First-principles data

scheelite-type sodium periodate
functional: r2SCAN meta-GGA
static permittivity: 8.0
expt.: static permittivity = 6.3 (scheelite structure, polycrystal, 298 K)

ordered chalcopyrite zinc tin phosphide
functional: PBE0
static permittivity: 11.6
expt.: static permittivity = 10 (chalcopyrite, 300 K)

monoclinic samarium orthophosphate
functional: revPBE
static permittivity: 13.4
expt.: static permittivity = 11.1 (ceramic, microwave frequency)

hardystonite (Ca2ZnSi2O7)
functional: PBE+D3
static permittivity: 11.7
expt.: static permittivity = 11 (polycrystal, microwave measurement)

spinel cobalt chromite
functional: r2SCAN+U, with HSE06's ε∞
static permittivity: 9.8

scheelite-type strontium molybdate
functional: r2SCAN meta-GGA
static permittivity: 9.2
expt.: static permittivity = 9.49 (ceramic, microwave frequency)

MnWO4 (manganese(II) tungstate) [No. 13]
functional: PBE0
static permittivity: 15.6
expt.: static permittivity = 14.8 (wolframite, ceramic, microwave frequency)

tetragonal cadmium diphosphide
functional: DFT (PBE)
static permittivity: 11.9

paraelectric SbSI [Pnma]
functional: r2SCAN+rVV10
static permittivity: 109.0
expt.: SbSI (phase not stated): static permittivity = 2000 (273 K, at 100 kHz)

SrGa2O4 (strontium gallate) [No. 14]
functional: DFT-LDA
static permittivity: 10.2
expt.: static permittivity = 9.2 (ceramic, microwave frequency, sintered at 1275 C)

TbPO4 [I41/amd]
functional: r2SCANh
static permittivity: 8.2
expt.: static permittivity = 8.5 (ceramic, microwave frequency)

ReO3-type scandium trifluoride
functional: r2SCAN meta-GGA
static permittivity: 7.4

SmNbO4 [C2/c]
functional: r2SCAN+rVV10
static permittivity: 19.6
expt.: static permittivity = 17.3 (polycrystal, 95.6% dense, Hakki-Coleman microwave resonator)

BaHo2ZnO5 [No. 62]
functional: DFT (PBEsol)
static permittivity: 20.2
expt.: static permittivity = 17.2 (ceramic, at 9.8 GHz)

chalcopyrite cadmium germanium phosphide
functional: r2SCAN+D3
static permittivity: 13.0
expt.: static permittivity = 12.02 (chalcopyrite)

Ca4GdO(BO3)3 (gadolinium calcium oxyborate) [No. 8]
functional: r2SCAN+D4, with HSE06's ε∞
static permittivity: 10.2
expt.: static permittivity = 14 (along b, free permittivity ε22)

zinc-blende BP [F-43m]
functional: r2SCAN0
static permittivity: 8.2
expt.: static permittivity = 11 (zincblende, 300 K)

NiTa2O6 [P42/mnm]
functional: r2SCAN+D3, with HSE06's ε∞
static permittivity: 28.8
expt.: static permittivity = 25 (ceramic, at microwave frequencies)

olivine-type beryllium aluminum oxide
functional: RPBE
static permittivity: 10.0
expt.: static permittivity = 8.93 (chrysoberyl)

NaClO3 (sodium chlorate) [No. 198]
functional: DFT-LDA
static permittivity: 5.3
expt.: static permittivity = 5.9 (G0_3, at 1.6 MHz)

ErFeO3 (erbium orthoferrite) [No. 62]
functional: RPBE
static permittivity: 54.4

Ba2GdNbO6 (barium gadolinium niobate) [No. 87]
functional: DFT (PBE)
static permittivity: 61.2
expt.: static permittivity = 40 (Hakki-Coleman resonator)

α-germanium monoselenide [No. 62]
functional: r2SCAN meta-GGA
static permittivity: 16.1

Bi4O3(BO3)2 [P21/c]
functional: PBE+D3
static permittivity: 35.2

Na3AlF6 (sodium aluminum fluoride) [No. 14]
functional: DFT-LDA
static permittivity: 6.2
expt.: static permittivity = 8.1 (cryolite)

ZnTe (zinc telluride) [No. 216]
functional: revPBE+D3
static permittivity: 10.9
expt.: static permittivity = 9.7 (zincblende, 300 K)

rock-salt MgS [Fm-3m]
functional: HSEsol
static permittivity: 14.2
expt.: static permittivity = 11 (rock salt)

yttrium iron garnet (YIG)
functional: revPBE
static permittivity: 29.5
expt.: static permittivity = 16.3 (garnet, ceramic, at X-band)

LiMgVO4 [No. 63]
functional: DFT (PBEsol)
static permittivity: 9.4
expt.: static permittivity = 9.1 (microwave dielectric measurement)

cadmium chromium selenide spinel
functional: r2SCAN+D4, with HSE06's ε∞
static permittivity: 11.2
expt.: static permittivity = 10.27 (spinel, 79 K)

Nd2Ti2O7 (neodymium dititanate) [No. 4]
functional: r2SCAN+rVV10
static permittivity: 35.4
expt.: static permittivity = 36 (ceramic, microwave frequency)

B1 strontia
functional: PBE+D3
static permittivity: 19.0
expt.: static permittivity = 13